The (111) facet of Sr5Ir6O18 (Im-3) was studied in r²SCAN (remark: perhaps lowered by a distortion), where its surface formation energy equals 1.03 J/m².
CoP2O6 (C2/c) was studied in r²SCAN+U (remark: without scattering by spins), where its BTE-calculated LTC along the a axis at 300 K using r2SCAN+U equals 1.36 W/m·K, its b-axis κL at 300 K from the phonon BTE with r2SCAN+U equals 1.86 W/m·K, its c-axis lattice thermal conductivity at 300 K from the Boltzmann transport equation with r2SCAN+U equals 1.45 W/m·K, its lattice thermal conductivity along the most conductive direction at 300 K (BTE, r2SCAN+U) equals 1.86 W/m·K and its average lattice thermal conductivity of the isotopically pure crystal at 300 K (BTE, r2SCAN+U) equals 1.58 W/m·K.
Rh3Al4 (R-3m) was studied in r²SCAN+D4, where its shear modulus G equals 76 GPa and its modulus of elasticity in tension equals 199 GPa.
Within Boltzmann equation in r²SCAN, with Al's mass set to 9, OsAl2 (I4/mmm) (temperature: 300, mass of: Al, mass: 9.0) is found to have a directionally averaged κL at 300 K from the r2SCAN phonon BTE with one element's mass altered of 37.30 W/m·K, a phonon thermal conductivity κph in the highest-κ direction at 300 K, from the Boltzmann equation with r2SCAN and a modified mass for one element of 39.49 W/m·K, a κ_lat along the lowest-conductivity axis (T = 300 K, BTE, r²SCAN, mass of one atomic species changed) of 32.93 W/m·K, a lattice thermal conductivity anisotropy κ_max/κ_min at 300 K with one element's mass changed (BTE, r2SCAN) of 1.20, a r2SCAN BTE isotope-pure κph at T = 300 K, averaged over directions, with one element assigned a different mass of 39.79 W/m·K and an average frequency-normalised phonon broadening at 300 K from Boltzmann transport in r2SCAN with a modified mass for one element of 0.83 %.
NiOsF6 (R-3) was studied in r²SCAN, where its shear modulus G equals 27 GPa and its modulus of elasticity in tension equals 68 GPa.
HfCuSn (P6_3mc) was studied in the Boltzmann equation for a metal (on r²SCAN's electron-phonon coupling, with PBEsol's spin-orbit correction), where its conduction-electron mean free path at 300 K calculated with r2SCAN plus any correction for spin-orbit interaction equals 7.6 nm, its intrinsic (phonon-limited) resistivity ρe-ph at T = 300 K (r²SCAN plus SOC correction, if any) equals 34.97 μΩ-cm, its 300 K resistivity of 8-nm-wide square nanowires from r2SCAN, corrected for spin-orbit interaction where applicable equals 28.5 μΩ-cm, its Drude relaxation time at 300 K (r2SCAN, with any spin-orbit correction) equals 15.3 fs, its maximum-to-minimum directional resistivity ratio equals 3.75 and its e-ph-limited resistivity at 300 K, minimised over current direction equals 17.87 μΩ-cm.
Ba2ErV3O11 (P2_1/c) was studied in r²SCAN+U, where its bulk modulus equals 75 GPa.
Within r²SCAN+rVV10, BaAg2SiS4 (I-42m) (remark: without LO-TO splitting) is found to have a highest phonon wavenumber at q = 0 (without LO–TO splitting) of 515 cm-1.
Within r²SCAN, with independent particles, Ca3La2Sb3O14 (C2/m) is found to have an extinction coefficient k of the film at 193 nm of 0.48, an index of refraction of the film at 193 nm of 2.33 and a thickness needed to block 193 nm light to OD 3 of 216 nm.
Within Boltzmann equation in r²SCAN, Sr2ScGaO5 (Ima2) is found to have a fraction of the phonon thermal conductivity carried by interband tunneling at 300 K (r2SCAN BTE) of 19.00 %, a ratio of maximum to minimum directional lattice thermal conductivity at 300 K from the Boltzmann transport equation with the r2SCAN functional of 1.03, a lattice thermal conductivity along the least conductive direction at 300 K (BTE, r2SCAN) of 3.05 W/m·K, a mean relative phonon linewidth at 300 K (r2SCAN) of 3.2 % and an average lattice thermal conductivity at 300 K from the Boltzmann transport equation with r2SCAN of 3.11 W/m·K.
fergusonite LaNbO4 (C2/c) (temperature: 300) was studied in HSE06, where its lattice thermal conductivity along the c axis at 300 K (BTE, HSE06) equals 3.03 W/m·K.
Mg2HgCdS4 (I-42m) was studied in r²SCAN, where its volume per atom equals 24.1 Å^3/atom.
Experimentally, CaBi2 (Cmcm) has a volume of 30.82 Å³/atom (diffraction). Within r²SCAN+rVV10, CaBi2 (Cmcm) is found to have a volume per atom of 30.6 Å^3/atom.
Y2CTe (R-3m) (temperature: 300) was studied in HSE06 (remark: without scattering by electrons; metallic, and in good metals electrons carry most of the heat; the lattice part leaves out scattering by electrons, so may be too high), where its maximum directional lattice thermal conductivity κ_lat at T = 300 K (BTE with HSE06 force constants) equals 7.21 W/m·K, its Tr(κL)/3 of the isotope-pure crystal at 300 K from the phonon Boltzmann equation with HSE06 equals 6.05 W/m·K, its 300 K lattice thermal conductivity (LTC) along a from the Peierls–Boltzmann equation using HSE06 equals 5.33 W/m·K, its BTE-calculated LTC along the b axis at 300 K using HSE06 equals 5.33 W/m·K and its lattice thermal conductivity along the c axis at 300 K (BTE, HSE06) equals 7.21 W/m·K.
The (11-1) facet of Cu2CdSnTe2Se2 (C2) was studied in r²SCAN+rVV10 (remark: may be polar), where its surface formation energy equals 0.52 J/m².
chalcopyrite MgSnAs2 was studied in strained cells' levels (r²SCAN, without spin-orbit coupling), where its deformation potential constant E1 for electrons equals 4.4 eV.